WC gives RbLiSe (P4/nmm) a calculated band-gap energy of 2.28 eV.
MACE-MPA-0 (machine-learned potential) gives ZrNi3B (Pm-3m) an atomic volume of 12.3 Å³/atom.
r2SCAN gives Pd7Zn (I4/mmm) a density of states within about 0.2 eV of the Fermi energy of 1.211 states/eV per atom.
HSE06 predicts that HfSn2O6 (P-31m) (+2.4% axial strain along [0001] at fixed cross-section) has a calculated band-gap energy of 4.76 eV.
PBEsol predicts that Sr2AuP (Fm-3m) has a me* of 0.13 m0.
r2SCAN predicts that CaInLiS3 (C2/m) has an E_f of -1.51 eV atom⁻¹.
PBEsol+D3(BJ) predicts that CsKBe2Br6 (Cm) (+0.75% isotropic strain within the (100) plane) has an atomic volume of 28.3 Å³/atom.
mTASK predicts that LaO2 (P-1) has a calculated band-gap energy of 0.00 eV.
HISS gives Ag2CdSiSe4 (I-42m) a calculated Eg^dir of 1.842 eV.
PBEsol predicts that CaLi2Zn2 (I4/mmm) has a lowest zone-centre optic mode frequency (negative when imaginary) of -75.39 cm⁻¹.
LDA gives IrPt (R-3m) a density of states within about 0.2 eV of the Fermi energy of 1.284 states/eV per atom and a mean Fermi velocity ⟨vF⟩ of 5.043 10⁵ m/s.
PBEsol gives LaPdGe2Si (I4mm) (-1% isotropic strain within the (100) plane) an atomic volume of 18.9 Å³/atom.
PBEsol predicts that Y3ScAu4 (P4/mmm) has an E_f of -0.85 eV atom⁻¹.
HSE06 gives In4BP4Bi (Imm2) a calculated band-gap energy of 0.00 eV.
BEEF-vdW gives VZr2Se6 (P-31m) an E_f of -1.06 eV atom⁻¹.
LDA gives Mg2LaAs2 (P-3m1) an atomic volume of 23.0 Å³/atom.
HSE06 gives Ti2ZrNi (P4/mmm) a density of states within about 0.2 eV of the Fermi energy of 0.681 states/eV per atom, a mean Fermi velocity ⟨vF⟩ of 3.388 10⁵ m/s, a shear modulus (VRH average) of 58.14 GPa, a VRH Young's modulus of 151.6 GPa, an elastic stiffness c11 of 227.3 GPa and an elastic stiffness c12 of 79.07 GPa.
MACE-MPA-0 (machine-learned potential) gives CuPt4 (I4/m) (remark: without LO-TO splitting) a highest-frequency Γ mode without LO–TO splitting of 171 cm⁻¹.
PBEsol gives InGa3N3Sb (Pm) (remark: doubtful) a density of states within about 0.2 eV of the Fermi energy of 0.233 states/eV per atom.
HSEsol gives Ti3Ru (Immm) an atomic volume of 15.2 Å³/atom.
r2SCAN predicts that Ag2La3In (P4/mmm) (in the unit cell of Mg2La3In) (remark: doubtful: the average over energy may be far from the value at the Fermi level itself, and can even change the other way) has a density of states within about 0.2 eV of the Fermi energy of 1.026 states/eV per atom.
PBEsol gives Sc2CuGa3 (P3m1) a density of states within about 0.2 eV of the Fermi energy of 0.250 states/eV per atom, a shear modulus (VRH average) of 68.25 GPa, a VRH Young's modulus of 165.4 GPa, an elastic stiffness c11 of 196.0 GPa, an elastic stiffness c12 of 73.52 GPa and an elastic stiffness c13 of 47.37 GPa.
PET-OMAD-S (machine-learned potential) gives wolframite-type magnesium tungstate (P2/c) a bulk modulus B0 of 140 GPa. As measured, it has a bulk modulus of 160 GPa (wolframite, powder, high-pressure x-ray diffraction).
LDA gives L10 titanium aluminide (sheared by +3.6% between the [001] and [110] axes) a lowest zone-centre optic mode frequency (negative when imaginary) of 263.9 cm⁻¹.
LDA predicts that IrPdAl4 (C2/m) has a density of states within about 0.2 eV of the Fermi energy of 0.240 states/eV per atom.
PET-OMAD-S (machine-learned potential) gives WCu2Al (P4/mmm) (remark: doubtful: it relaxed to a cell whose proportions differ from the given one's by over 8%; without LO-TO splitting) a highest-frequency Γ mode without LO–TO splitting of 288 cm⁻¹.
r2SCAN predicts that Pb2Hg2SeTe3 (R-3m) (remark: doubtful) has a density of states within about 0.2 eV of the Fermi energy of 0.222 states/eV per atom.
PET-OMAD-S (machine-learned potential) predicts that Hf2Ta3VC6 (P3m1) has a shear modulus (VRH average) of 178.9 GPa, a VRH Young's modulus of 442.5 GPa, an elastic stiffness c11 of 505.9 GPa, an elastic stiffness c12 of 148.4 GPa, an elastic stiffness c13 of 185.3 GPa and an elastic stiffness c33 of 467.9 GPa.
GLLB-SC predicts that Sb2SO6 (C2/c) (-2.25% isotropic strain within the (010) plane) has a calculated band-gap energy of 5.22 eV.
HISS gives ZrMoSi6 (P4/mmm) (in the unit cell of ZrMoAl6) a density of states within about 0.2 eV of the Fermi energy of 0.501 states/eV per atom, a degree of spin polarisation around EF of 14.59 % and a largest on-site spin moment of 0.981 Bohr magnetons.
LDA gives hexagonal tungsten mononitride (P-6m2) an E_f of -0.53 eV atom⁻¹. Experimentally, WN (P-6m2) has a formation enthalpy of -24.5 kJ/mol (δ, WC-type, 298 K).
WC predicts that BaCaIrGa (R3m) (remark: doubtful) has a mean Fermi velocity ⟨vF⟩ of 2.226 10⁵ m/s.